Experiment gives MgLa2RhO6 (P21/c) a volume of 12.37 Å³/atom (diffraction). MgLa2RhO6 (P21/c) was studied in PET-OMat-S (machine-learned potential), where its average volume per atom equals 12.6 Å³/atom.
Within MACE-MPA-0 (machine-learned potential), a neutral tellurium vacancy in cubic antiperovskite Na3TeH (pure-element reservoirs, 40-atom supercell) is found to have a formation enthalpy of 3.84 eV.
Rb2GeClBr3(100) surface (Immm) (slab thickness = 12.9 Å) was studied in r2SCAN, where its CBM depth below vacuum equals 3.13 eV.
Within HSE06, Ti3Ni4Bi4 (I-42m) is found to have an E_f of -0.37 eV per atom.
Ru substituting for Fe (next to 6 Fe and 6 Ni) in Fe2PtNi5 (R3m) (25% Ru) was studied in r2SCAN+rVV10, where its density of states N(E) averaged over approximately EF ± 0.4 eV equals 1.040 states/eV per atom, its spin polarization ratio near the Fermi energy equals -59.55 %, its total spin magnetic moment of the cell equals 16.67 μB and its largest local magnetic moment (spin contribution) equals 3.045 μB.
Within HSE06, a neutral V-on-Ru antisite in TaVMoRu (P4mm) (32-atom cell) is found to have a density of states N(E) averaged over approximately EF ± 0.4 eV of 0.399 states/eV per atom.
PtK2RbO4(100) surface (I-4m2) (slab thickness = 15.8 Å) was studied in BEEF-vdW (remark: doubtful: it includes the strain energy of another functional's geometry), where its surface energy γ equals 0.60 J/m².
A (100) film of Au2InSn (about 8 Å thick ({11-20} on the underlying hexagonal axes), with Bi for the outermost In) was studied in LDA, where its density of states N(E) averaged over approximately EF ± 0.2 eV equals 0.397 states/eV per atom.
MnTiO4 (Cccm) was studied in r2SCAN, where its unit-cell parameter a equals 5.386 angstrom, its b-axis length equals 8.627 angstrom and its cell length c equals 5.600 angstrom.
HfTa4Si3 (I4/mcm) was studied in PET-OMat-S (machine-learned potential), where its K0 equals 191 GPa.
Within vdW-DF-cx, Ga3In2As2Sb3(100) surface (Imm2) (slab thickness = 8.6 Å) is found to have an ionisation energy of 4.50 eV.
Within HSE06+D3(BJ), a phosphorus substitutional on tellurium (site 4 of 4) in TiGeTe4 (Cmc2_1) (1 in every 24 substituted) is found to have a calculated maximum gap around the Fermi energy of 0.438 eV and a calculated energy gap between occupied and unoccupied states of 0.000 eV.
Within r2SCAN, Rh5AgIn4 (P4/mmm) is found to have a unit-cell parameter a of 3.199 angstrom, a cell length c of 15.90 angstrom, a ρ of 11.04 g/cm^3, a nearest-neighbor distance averaged over all atoms of 2.733 angstrom and a shortest interatomic distance of 2.691 angstrom.
Measurements on the (0001) surface of Co (P63/mmc) find a work function of 5.1 eV (hcp, (0001) face, 300 K, photoemission). Within LDA, hcp cobalt(0001) surface (P6_3/mmc) (slab thickness = 6.0 Å) is found to have a work function φ of 5.41 eV.
Within r2SCAN, RbCsH2Cl4 (I422) is found to have a GH of 5.93 GPa, a Young's modulus (Voigt–Reuss–Hill average) of 15.58 GPa, a C11 of 22.10 GPa, a C12 of 13.38 GPa, a C13 of 9.47 GPa and a C33 of 18.74 GPa.
Within r2SCAN, neutral interstitial niobium in In2AgNb (P4/mmm) (32-atom simulation cell) is found to have a maximum change in position of a host atom of 3.146 angstrom.
MnNbLaGe2(100) surface (I-4m2) (slab thickness = 8.1 Å) was studied in PBEsol+DMFT, where its calculated band-gap energy equals 0.00 eV.
Within LDA, Rb2Cs2OAt2(100) surface (I4/mmm) (slab thickness = 5.7 Å) (remark: doubtful: it includes the strain energy of another functional's geometry) is found to have a surface energy γ of 0.20 J/m².
Sc5PdGa4 (P4/mmm) was studied in PET-OMAD-S (machine-learned potential), where its C44 equals 66.37 GPa, its polycrystalline Poisson's ratio ν (Hill average) equals 0.317, its polycrystalline longitudinal sound velocity equals 4.900 km/s, its vt (polycrystal) equals 2.538 km/s and its Debye temperature from elastic wave velocities equals 322.6 K.
Within PBEsol, MoBi2O6 (C2/m) (remark: doubtful) is found to have a reciprocal of the direction-averaged inverse hole effective mass of 2.077 m_e.
Neutral interstitial strontium in Zn2Sr2Sb2O (P6_3/mmc) (42-atom simulation cell) was studied in B1WC (remark: doubtful), where its total spin magnetic moment of the cell equals 0.000 μB.
A film, in (11-20) orientation, of SnAuBa (thickness: approx. 12 Å) was studied in PBEsol, where its work function φ equals 3.54 eV.
A zinc substitutional on indium in InPt8Ca3 (R3m) (1 in every 4 substituted) was studied in r2SCAN, where its substitution energy E_sub equals 0.54 eV.
Within M05-2X, a lead substitutional on gallium in GaSBr (Pmn2_1) (1 in every 8 substituted) is found to have a calculated energy gap between occupied and unoccupied states of 3.125 eV, a total spin magnetic moment of the cell of 1 μB and a largest local magnetic moment (spin contribution) of 0.298 μB.